Computed values

K2PdSe2 (Cmc2_1)
functional: HSE06
lattice constant a: 3.782 Å
lattice constant b: 12.04 Å
lattice constant c: 12.39 Å
density: 4.034 g/cm³
mean distance to the nearest neighbour: 2.821 Å
mean distance from Se to its 2 nearest neighbours: 2.489 Å

FeIrPt6 (I4/mmm)
functional: PBEsol
lattice constant a: 3.859 Å
lattice constant c: 15.63 Å
density: 20.25 g/cm³
mean distance to the nearest neighbour: 2.691 Å
shortest distance between two atoms: 2.678 Å

IrIn6Se2S (P1), tellurium incorporated on the selenium sublattice (5-fold site), 1/6 substitution
functional: PBEsol
lattice constant a: 6.530 Å
lattice constant b: 6.721 Å
lattice constant c: 7.649 Å
mean distance from the doped site to its 5 nearest neighbours: 3.056 Å
change in volume per atom: 0.803 %

PbZr3O7 (P2_1/m), nitrogen incorporated on the oxygen sublattice (site 6 of 7), 1/28 substitution
functional: r2SCAN
lattice constant a: 7.013 Å
lattice constant b: 4.004 Å
lattice constant c: 11.63 Å
mean distance from the doped site to its 4 nearest neighbours: 2.163 Å
change in volume per atom: -0.671 %

Ag2HgSnS2Se2 (C2), tellurium incorporated on the selenium sublattice, 1/8 substitution
functional: r2SCAN
lattice constant a: 13.51 Å
lattice constant b: 5.891 Å
lattice constant c: 5.929 Å
mean distance from the doped site to its 4 nearest neighbours: 2.789 Å
change in volume per atom: 1.070 %

hP12-tungsten diboride, bismuth incorporated on the tungsten sublattice, 1/16 substitution
functional: r2SCAN
lattice constant a: 3.027 Å
lattice constant c: 14.19 Å
mean distance from the doped site to its 10 nearest neighbours: 2.556 Å
change in volume per atom: 2.777 %

Cs2PoI6 (Fm-3m)
functional: HSE06
lattice constant a: 12.09 Å
density: 4.651 g/cm³
mean distance to the nearest neighbour: 3.275 Å
shortest distance between two atoms: 2.990 Å
lab value: a = 11.79 Å (diffraction)

monoclinic HfO2 (P21/c), Cd substituting for Hf, 25% Cd
functional: r2SCAN
lattice constant a: 5.320 Å
lattice constant b: 5.210 Å
lattice constant c: 5.294 Å
mean distance from the doped site to its 7 nearest neighbours: 2.296 Å
change in volume per atom: 4.532 %

ZrWO4 (I4_1/amd)
functional: r2SCAN
lattice constant a: 4.969 Å
lattice constant c: 10.11 Å

GeSi7 (P-4m2), P substituting for Si (site 3 of 8), 7.14% P
functional: r2SCAN
lattice constant a: 3.876 Å
lattice constant c: 21.52 Å
mean distance from the doped site to its 4 nearest neighbours: 2.300 Å
change in volume per atom: -1.189 %

ScMnCo2C (P4/mmm)
functional: PBEsol
lattice constant a: 3.782 Å
lattice constant c: 3.812 Å
density: 6.995 g/cm³
mean distance to the nearest neighbour: 2.051 Å
mean distance from Co to its 2 nearest neighbours: 1.891 Å

Ba3In2Ge4 (C2/m)
functional: r2SCAN
lattice constant a: 13.40 Å
lattice constant b: 4.449 Å
lattice constant c: 9.478 Å

La4InCl5 (P-1), sulfur incorporated on the chlorine sublattice (site 2 of 3), 1/20 substitution
functional: r2SCAN
lattice constant a: 4.225 Å
lattice constant b: 8.835 Å
lattice constant c: 9.489 Å
mean distance from the doped site to its 4 nearest neighbours: 2.882 Å
change in volume per atom: 1.820 %

Hg2Zn3Se3Te2 (Cm), magnesium incorporated on the zinc sublattice (site 1 of 3), 1/9 substitution
functional: r2SCAN
lattice constant a: 14.26 Å
lattice constant b: 4.273 Å
lattice constant c: 10.49 Å
mean distance from the doped site to its 4 nearest neighbours: 2.706 Å
change in volume per atom: 1.075 %

Si5Ge7N16 (P1)
functional: r2SCAN
lattice constant a: 5.810 Å
lattice constant b: 7.995 Å
lattice constant c: 8.020 Å

wurtzstannite copper zinc tin sulfide, arsenic incorporated on the sulfur sublattice (site 3 of 3), 1/16 substitution
functional: r2SCAN
lattice constant a: 7.645 Å
lattice constant b: 6.618 Å
lattice constant c: 6.328 Å
mean distance from the doped site to its 4 nearest neighbours: 2.400 Å
change in volume per atom: 0.924 %

ZnSiO3 (R3m), N substituting for O (site 1 of 3), 4.76% N
functional: HSE06
lattice constant a: 3.131 Å
lattice constant c: 16.66 Å
mean distance from the doped site to its 3 nearest neighbours: 1.820 Å
change in volume per atom: 0.253 %

CaPd4P2 (P4_2/mnm), lanthanum incorporated on the calcium sublattice, 1/4 substitution
functional: r2SCAN
lattice constant a: 7.832 Å
lattice constant c: 3.707 Å
mean distance from the doped site to its 20 nearest neighbours: 3.313 Å
change in volume per atom: 1.136 %

Sc5Sb4S (I4/mmm)
functional: r2SCAN
lattice constant a: 4.087 Å
lattice constant c: 28.70 Å
density: 5.153 g/cm³
mean distance to the nearest neighbour: 2.791 Å
shortest distance between two atoms: 2.615 Å

CdZn2S3 (P6_3mc)
functional: r2SCAN
lattice constant a: 3.906 Å
lattice constant c: 19.45 Å

A15 V3Ir, antimony incorporated on the iridium sublattice, 1/8 substitution
functional: r2SCAN
lattice constant a: 4.776 Å
mean distance from the doped site to its 12 nearest neighbours: 2.724 Å
change in volume per atom: 1.246 %

strontium orthostannate (Cmce), zirconium incorporated on the strontium sublattice, 1/8 substitution
functional: PBEsol
lattice constant a: 5.871 Å
lattice constant b: 12.58 Å
lattice constant c: 5.763 Å
mean distance from the doped site to its 8 nearest neighbours: 2.431 Å
change in volume per atom: 2.768 %

α-iron disilicide, chromium incorporated on the iron sublattice, 1/8 substitution
functional: r2SCAN
lattice constant a: 2.700 Å
lattice constant c: 5.104 Å
mean distance from the doped site to its 8 nearest neighbours: 2.351 Å
change in volume per atom: 1.423 %

reidite (zirconium orthosilicate) (I4_1/a), gallium incorporated on the silicon sublattice, 1/10 substitution
functional: r2SCAN
lattice constant a: 4.762 Å
lattice constant c: 10.54 Å
mean distance from the doped site to its 4 nearest neighbours: 1.837 Å
change in volume per atom: 1.048 %